PdSe2 (P21/c)
functional: rVV10
lattice constant a: 4.238 Å
lattice constant b: 5.926 Å
lattice constant c: 6.056 Å
density: 6.435 g/cm³
mean distance to the nearest neighbour: 2.487 Å
β of the conventional cell: 116.2 °
expt.: PdSe2 (distorted pyrite-type orthorhombic, Pbca): density = 6.77 g/cm³

TiNiSi$_4$ (P4/mmm)
functional: r²SCAN
lattice constant a: 3.558 Å
lattice constant c: 6.905 Å
density: 4.159 g/cm³
mean distance to the nearest neighbour: 2.388 Å
shortest distance from Ni to its first shell of neighbours: 2.341 Å
longest distance from Ni to its first shell of neighbours: 2.341 Å

PtPd$_3$ (Cmmm)
functional: r²SCAN
lattice constant a: 5.534 Å
lattice constant b: 7.828 Å
lattice constant c: 2.775 Å
density: 14.21 g/cm³
mean distance to the nearest neighbour: 2.767 Å

SrPdAuSi$_2$ (I$\bar{4}$m2), -2.4% strain applied along the [110] axis
functional: r²SCAN
lattice constant a: 4.347 Å
lattice constant c: 10.04 Å
density: 7.832 g/cm³
mean distance to the nearest neighbour: 2.634 Å
shortest distance from Pd to its first shell of neighbours: 2.531 Å
longest distance from Pd to its first shell of neighbours: 2.531 Å

laurite (RuS$_2$)
functional: r²SCAN
lattice constant a: 5.630 Å
density: 6.148 g/cm³
mean distance to the nearest neighbour: 2.240 Å
shortest distance from Ru to its first shell of neighbours: 2.360 Å
longest distance from Ru to its first shell of neighbours: 2.360 Å
expt.: a = 5.6 Å (pyrite, 298 K, X-ray diffraction), density = 6.14 g/cm³ (C2 type)

SrMg$_2$H$_6$ (P$\bar{3}$1m), -0.75% biaxial strain parallel to (11$\bar{2}$0)
functional: HSE
lattice constant a: 5.117 Å
lattice constant c: 5.091 Å
density: 2.034 g/cm³
mean distance to the nearest neighbour: 1.992 Å
shortest distance from Sr to its first shell of neighbours: 2.414 Å
longest distance from Sr to its first shell of neighbours: 2.419 Å

TiGeO$_4$ (Cmmm), under an applied pressure of 15 GPa
functional: r²SCAN
lattice constant a: 6.253 Å
lattice constant b: 6.288 Å
lattice constant c: 2.868 Å
density: 5.434 g/cm³
mean distance to the nearest neighbour: 1.874 Å
shortest distance from O to its first shell of neighbours: 1.863 Å

CdMg$_3$O$_4$ (R$\bar{3}$m)
functional: r²SCAN
lattice constant a: 3.052 Å
lattice constant c: 30.44 Å
density: 5.059 g/cm³
mean distance to the nearest neighbour: 2.143 Å

Ti$_2$Se (P6$_3$/mmc), -2.4% biaxial strain parallel to (0001)
functional: r²SCAN
lattice constant a: 3.204 Å
lattice constant c: 11.44 Å
density: 5.706 g/cm³
mean distance to the nearest neighbour: 2.583 Å
shortest distance from Ti to its first shell of neighbours: 2.583 Å
longest distance from Ti to its first shell of neighbours: 2.809 Å

3R-MoS2 (R3m), +2% uniaxial strain along [1-100]
functional: HSE06+D3
lattice constant a: 3.179 Å
lattice constant c: 18.57 Å
density: 4.968 g/cm³
mean distance to the nearest neighbour: 2.381 Å
shortest distance from Mo to its first shell of neighbours: 2.381 Å
longest distance from Mo to its first shell of neighbours: 2.399 Å
expt.: unstrained MoS2 (3R, R3m): density = 5.0098 g/cm³ (single crystal); unstrained MoS2 (molybdenite-3R, R3m): a = 3.16, c = 18.45 Å

LaFeC (P4/nmm)
functional: r²SCAN
lattice constant a: 3.440 Å
lattice constant c: 8.709 Å
density: 6.665 g/cm³
mean distance to the nearest neighbour: 2.261 Å
mean distance from La to its 13 nearest neighbours: 3.129 Å

Cd3Hg2S5 (I-4m2)
functional: r²SCAN
lattice constant a: 4.177 Å
lattice constant c: 29.39 Å
density: 5.820 g/cm³
mean distance to the nearest neighbour: 2.549 Å

La$_4$AgAl (P4/mmm)
functional: r²SCAN
lattice constant a: 3.917 Å
lattice constant c: 11.81 Å
density: 6.327 g/cm³
mean distance to the nearest neighbour: 3.280 Å
mean distance from Ag to its 8 nearest neighbours: 3.294 Å

Ti$_4$CO (P2/m)
functional: GGA-PBEsol
lattice constant a: 4.778 Å
lattice constant b: 2.973 Å
lattice constant c: 5.197 Å
density: 4.939 g/cm³
mean distance to the nearest neighbour: 2.093 Å
β of the conventional cell: 91.76 °

scrutinyite (PbO$_2$), +0.5% strain applied along the [100] axis
functional: r²SCAN
lattice constant a: 5.071 Å
lattice constant b: 5.934 Å
lattice constant c: 5.468 Å
density: 9.657 g/cm³
mean distance to the nearest neighbour: 2.137 Å
shortest distance from O to its first shell of neighbours: 2.137 Å
expt.: PbO2 (Pbcn): a = 4.948, b = 5.951, c = 5.497 Å (diffraction, on the paper's own axes); unstrained PbO2 (α, columbite, Pbcn): density = 9.8 g/cm³ (X-ray density)

MgMoN$_2$ (P6$_3$/mmc), under an applied pressure of 6 GPa
functional: r²SCAN
lattice constant a: 2.891 Å
lattice constant c: 10.44 Å
density: 6.518 g/cm³
mean distance to the nearest neighbour: 2.114 Å
shortest distance from Mo to its first shell of neighbours: 2.109 Å
longest distance from Mo to its first shell of neighbours: 2.109 Å
expt.: MgMoN2 (P63/mmc) at ambient pressure: a = 2.924 Å (powder XRD)